First-principles data

| Compound | Symmetry | System | Functional | Remark | Cell volume per atom [Å³ per atom] | experiment |
|---|---|---|---|---|---|---|
| L12 TiCo3 | Pm-3m | -1.5% biaxial strain in the (110) plane | GGA-PBEsol | - | 10.9 | unstrained TiCo3 (Pm-3m): volume 11.80 Å³/atom (diffraction) |
| Ir4Zn3In3 | P2/m | - | DFT-LDA | - | 17.1 | - |
| antiperovskite Ca3SnO | Pm-3m | - | HSE | - | 22.6 | volume 22.59 Å³/atom (diffraction) |
| Hf2ZrTiO8 | C2/m | +1% biaxial strain in the (001) plane | r²SCAN | - | 12.1 | - |
| As2SSe2 | R-3m | under 8 GPa pressure | PBEsol+D3(BJ) | - | 19.0 | - |
| Mg3LiAg2 | P4/mmm | - | GGA-PBEsol | - | 18.2 | - |
| KNbS3 | Amm2 | -2.4% [001] uniaxial strain | r²SCAN | doubtful: it relaxed to a cell whose proportions differ from the given one's by over 8% | 24.5 | - |
| La6SiC2I6 | C2/m | - | SevenNet-l3i5+D3(BJ) (machine-learned potential) | - | 32.2 | - |
| CoCuAl2 | I4/mmm | +1% [110] uniaxial strain | TM | - | 12.0 | - |
| Ag5Zn2 | I4/mmm | - | r²SCAN+SOC | - | 16.3 | - |
| Ti7Te | Fm-3m | at 9 GPa | r²SCAN | - | 16.3 | - |
| AlW3 | Immm | - | EAM (force field) | - | 16.5 | - |
| Co2Cu2Ni3 | R3m | - | SevenNet-l3i5 (machine-learned potential) | - | 11.1 | - |
| CuGa2AlO5 | P3m1 | - | rev-vdW-DF2 | - | 10.7 | - |
| BeHg3S4 | P-43m | - | HSE | - | 22.4 | - |
| Nb6FeSb2 | P-62m | - | MACE-MPA-0 (machine-learned potential) | - | 18.3 | - |